## Pd13Si2 (P-1, #2)
DFT-r2SCAN results
volume: 14.7 Å³ per atom

## Ta2NiO6 (P42/mnm, #136)
DFT-r2SCAN results
calculated widest gap near the Fermi level: 2.406 eV
calculated gap between filled and empty levels: 2.406 eV

## WV2Si6 (C222, #21)
r2SCAN+rVV10 results
density of states within about 0.2 eV of the Fermi level: 0.427 states/eV per atom

## Pd2ZrBaSb2 (10-10) (P-3m1, #164), t_film = 11.8 Å
DFT-PBEsol results
work function: 4.24 eV

## 2H-ScCuO2 (P63/mmc), Nb substituting for Cu, 1 in 8
MACE-MPA-0 (machine-learned potential) results
substitution energy: 1.08 eV

## Mn2HfZr2S8 (C2/m)
GAM results
volume: 22.6 Å³ per atom

## GaAgMg2SeS3 (Cm, #8)
DFT-HSE06 results
calculated band gap: 3.08 eV

## Ga4In3P2As5 (Cm, #8)
DFT-PBEsol results
formation energy: -0.26 eV per atom

## Pb2SeTe (P4/mmm), Br substituting for Se (site 1 of 2), 1 in 6
DFT-HSE06 results
remark: doubtful
calculated widest gap near the Fermi level: 0.578 eV
expt.: undoped PbSe0.5Te0.5 (alloy, Fm-3m): band gap = 0.3 eV (300 K, optical gap)

## Zr8NO2, (10-10) slab, thickness ≈ 12 Å, indices referred to the ordered cell, Se substituted for the outermost O
DFT-r2SCAN results
density of states within about 0.2 eV of the Fermi level: 0.823 states/eV per atom

## Ni2CoMo (Cmcm, #63)
EAM (force field) results
remark: doubtful: it relaxed to a cell whose proportions differ from the given one's by over 8%; without LO-TO splitting
highest zone-center phonon frequency: 311 cm⁻¹

## CaO4 (1 1 0) (P2/m, #10), t_film = 9.1 Å
DFT-PBEsol results
surface energy: 0.35 J/m²

## Al4Ir3Ru3Ti2 (Imm2, #44), Fe_Ir center (next to 6 Al, 4 Ir, 2 Ru and 2 Ti), 1/6 substitution
DFT-r2SCAN results
substitution energy: 1.95 eV

## Ag4TeO4S (P213, #198), As_S center, 1/4 substitution
DFT-r2SCAN results
calculated widest gap near the Fermi level: 0.996 eV
calculated gap between filled and empty levels: 0.000 eV

## Zn6Ti2Sc (10-10) (P6/mmm, #191), t_film = 6.4 Å
DFT-PBEsol results
work function: 4.63 eV

## WZnMg2O6 (R3, #146), Ca_Mg center (site 2 of 2), 1/8 substitution
DFT-PBEsol results
substitution energy: -0.52 eV